PBEsol+D3 predicts that MgRbSbBr6(11-20) surface (P312, No. 149) (14.1 Å film) has a calculated smallest direct gap of 2.709 eV.
HSE06 predicts that RhAsS(010) surface (Pca21, No. 29) (11.5 Å film) has a calculated smallest direct gap of 0.823 eV.
HISS gives In2SeS (Imm2) a calculated smallest direct gap of 1.803 eV and a hole mass (harmonic mean over directions) of 0.344 m_e.
HISS predicts that SnSi3CGe3(11-20) surface (R3m, No. 160) (7.6 Å film) has a calculated smallest direct gap of 0.658 eV.
HISS gives RhBa3C3N3(0001) surface (P63/m, No. 176) (5.7 Å film) a calculated smallest direct gap of 0.762 eV.
N12 predicts that CdZnS2 (Pmc21) has a calculated smallest direct gap of 1.774 eV.
rVV10 gives a sheet of Sn4GeS5Se5 (Cm) (1 layer) a calculated smallest direct gap of 0.521 eV.
HSE06 predicts that ThBa2S6(100) surface (P42/nmc, No. 137) (10.9 Å film) has a calculated smallest direct gap of 2.425 eV. When bulk ThBa2S6 (P42/nmc) is measured, the band gap is 2.46 eV (optical measurement).
HSE12 predicts that K3F2Br (Immm, No. 71) has a calculated smallest direct gap of 6.226 eV.
HSEsol predicts that AcNaPo2 (R-3m, No. 166) has a calculated smallest direct gap of 2.219 eV and a hole mass (harmonic mean over directions) of 0.656 m_e.
HISS gives SnAg2Se2Te(010) surface (Cmc21, No. 36) (3.8 Å film) a calculated smallest direct gap of 2.118 eV.
HSE06+D3 predicts that a nanosheet of SnHf2SSe5 (Cm, No. 8) (2 layers) has a calculated smallest direct gap of 1.482 eV.
BEEF-vdW predicts that Sn4CdTe5(100) surface (I4/mmm, No. 139) (8.8 Å film) has a calculated smallest direct gap of 0.556 eV.
r2SCAN gives Zn4BeSe3Te2 (Imm2, No. 44) a calculated smallest direct gap of 1.753 eV.
HSE12 predicts that SbTeBr (P3m1) has a calculated smallest direct gap of 1.438 eV and a hole mass (harmonic mean over directions) of 0.673 m_e.
HISS gives lithium oxide(001) surface (P42/mnm, No. 136) (4.6 Å film) a calculated smallest direct gap of 4.776 eV.
HSE06 predicts that ZnRhRuV (F-43m, No. 216) (remark: doubtful) has a calculated smallest direct gap of 0.340 eV.
rev-vdW-DF2 predicts that BaSn5Te6 (C2/m) has a calculated smallest direct gap of 0.547 eV.
HISS predicts that AuScBaSe3 (P21/m, No. 11) has a calculated smallest direct gap of 1.336 eV.
GW (G0W0@PBEsol) gives In2NaI3(001) surface (Immm, No. 71) (7.2 Å film) a calculated smallest direct gap of 3.324 eV.
HSE06 gives VFr2OF5(100) surface (I4mm, No. 107) (9.5 Å film) a calculated smallest direct gap of 4.632 eV.
HSE06 gives AuHfN(10-11) surface (R-3m, No. 166) (12.1 Å film) (remark: doubtful: the cells may differ in a second way, such as a distortion that only some of them made, so their differences needn't come from the stated change) a calculated smallest direct gap of 0.663 eV.
r2SCAN predicts that TlK2Br3(010) surface (Immm, No. 71) (6.5 Å film) has a calculated smallest direct gap of 4.581 eV.
LAK predicts that Hg3STe2(100) surface (I-4m2, No. 119) (8.9 Å film) has a calculated smallest direct gap of 0.648 eV.
HSE06 predicts that HgCsFCl2(010) surface (P21/m, No. 11) (11.2 Å film) has a calculated smallest direct gap of 4.082 eV.
HSEsol gives a (110)-oriented film of Pb3S2I2 (about 12 Å thick (on the ordered crystal's own axes), with Sr for the outermost Pb) a calculated smallest direct gap of 2.364 eV.
r2SCAN gives PaCs2F7(001) surface (C2/c, No. 15) (13.9 Å film) a calculated smallest direct gap of 4.650 eV.
PBEsol predicts that HfBaSe3 (Cmcm, No. 63) has a calculated smallest direct gap of 0.366 eV.
HISS+SOC gives Hg2CdSTe2(100) surface (Imm2, No. 44) (6.7 Å film) a calculated smallest direct gap of 1.450 eV.
r2SCAN gives zirconia(001) surface (C2/m, No. 12) (13.0 Å film) a calculated smallest direct gap of 4.631 eV. In experiments on bulk ZrO2 (monoclinic, P21/c), the smallest direct gap is 5.3 eV (electron energy loss spectroscopy).
TASK gives aluminum phosphide(001) surface (P42/mnm, No. 136) (3.9 Å film) a calculated smallest direct gap of 3.624 eV. Measurements on bulk AlP (phase not stated) find a smallest direct gap of 3.62 eV (77 K).
rVV10 gives HfZrS2Se2 (Cm) a calculated smallest direct gap of 0.673 eV.